{"compound": "Na2MoO4", "space_group": "Fd-3m", "system": "+0.5% uniaxial strain along [001]", "method": "r²SCAN", "remark": "without LO-TO splitting", "ω_max(Γ) [1/cm]": 909, "measured": "unstrained Na2MoO4 (cubic spinel, Fd-3m): highest zone-centre phonon = 888 cm⁻¹ (powder, 300 K, Raman spectroscopy)"}
{"compound": "manganese(II) bromide (MnBr2)", "space_group": "P-3m1, no. 164", "system": "on the lattice of CoBr2", "method": "vdW-DF2", "remark": "without LO-TO splitting", "ω_max(Γ) [1/cm]": 208}
{"compound": "Mg5Se4Te", "space_group": "I-4m2, no. 119", "method": "PET-MAD-S 1.6 (machine-learned potential)", "remark": "without LO-TO splitting", "ω_max(Γ) [1/cm]": 326}
{"compound": "ThPt2Si2", "space_group": "I4/mmm, no. 139", "system": "-1.2% biaxial strain in the (100) plane", "method": "PET-MAD-S 1.6 (machine-learned potential)", "remark": "without LO-TO splitting", "ω_max(Γ) [1/cm]": 448}
{"compound": "CdHgSeTe", "space_group": "R3m", "method": "GGA-PBE", "remark": "without LO-TO splitting", "ω_max(Γ) [1/cm]": 148}
{"compound": "IrSb3", "space_group": "Im-3", "system": "-0.8% uniaxial strain along [111]", "method": "GGA-PBEsol", "remark": "without LO-TO splitting", "ω_max(Γ) [1/cm]": 216}
{"compound": "MoWCr2N2", "space_group": "P4mm", "method": "PET-OMat-S (machine-learned potential)", "remark": "without LO-TO splitting", "ω_max(Γ) [1/cm]": 558}
{"compound": "Hf2ZrSSe5", "space_group": "P3m1", "system": "-0.8% biaxial strain in the (0001) plane", "method": "MACE-MPA-0+D3(BJ) (machine-learned potential)", "remark": "without LO-TO splitting", "ω_max(Γ) [1/cm]": 309}